Simulation summary

crystal & space group & system & theory & Hill shear modulus [GPa] & VRH-averaged elastic modulus E [GPa] & ΔE relative to the CsCl-type structure [meV/atom] & Poisson's ratio (Voigt–Reuss–Hill average) & observed \\
\hline
hexagonal NaBr (sodium bromide) & P63/mmc & starting from the wurtzite structure & revPBE & 3.95 & 10.84 & -118.3 & 0.372 & NaBr (Fm-3m): shear modulus = 11.6 GPa, Young's modulus = 29 GPa; NaBr (rock salt, Fm-3m): Poisson's ratio = 0.264 (295 K, Hill average of single-crystal elastic constants, ultrasonic pulse) \\